{"formula": "Ta2Co", "sg": "I4/mcm", "xc": "HSE", "atomic volume [Å3/atom]": 15.2, "expt.": "volume = 15.49 Å³/atom (diffraction)"}
{"formula": "Cd2Sn4Te3S3", "sg": "No. 38", "xc": "r²SCAN+SOC", "atomic volume [Å3/atom]": 27.5}
{"formula": "Al3Ga2PdLi3", "sg": "No. 189", "xc": "GGA-PBEsol", "atomic volume [Å3/atom]": 15.2}
{"formula": "HgCd2Se2Te", "sg": "No. 44", "xc": "r²SCAN", "atomic volume [Å3/atom]": 31.0}
{"formula": "rhodium bromide", "sg": "No. 12", "xc": "r²SCAN+D3(BJ)", "atomic volume [Å3/atom]": 26.1}
{"formula": "CrNbTe5", "sg": "No. 11", "xc": "GGA-PBEsol", "atomic volume [Å3/atom]": 26.1}
{"formula": "W5Ta4", "sg": "No. 139", "xc": "r²SCAN", "atomic volume [Å3/atom]": 16.7}
{"formula": "Ga4Al2Co5", "sg": "No. 44", "xc": "MACE-MPA-0 (machine-learned potential)", "atomic volume [Å3/atom]": 12.6}
{"formula": "Ge2SnCl4F4", "sg": "No. 12", "xc": "r²SCAN+rVV10", "atomic volume [Å3/atom]": 20.6}
{"formula": "SnPbSTe", "sg": "No. 11", "xc": "r²SCAN", "atomic volume [Å3/atom]": 29.8}
{"formula": "Ti2TaRu6Al3", "sg": "P-3m1", "xc": "GGA-PBEsol", "atomic volume [Å3/atom]": 13.9}
{"formula": "SnPdNi5Sr2", "sg": "No. 8", "xc": "GGA-PBEsol", "atomic volume [Å3/atom]": 17.0}
{"formula": "Li3Ba2NbN4", "sg": "C2/c", "xc": "HSE", "atomic volume [Å3/atom]": 15.3}
{"formula": "CsNaHgTe2", "sg": "I-4m2", "xc": "r²SCAN", "atomic volume [Å3/atom]": 36.6}
{"formula": "AlAgZr", "sg": "No. 194", "xc": "r²SCAN", "atomic volume [Å3/atom]": 18.6}
{"formula": "Al2SnNi4Y", "sg": "No. 12", "xc": "PET-OMat-S (machine-learned potential)", "atomic volume [Å3/atom]": 15.8}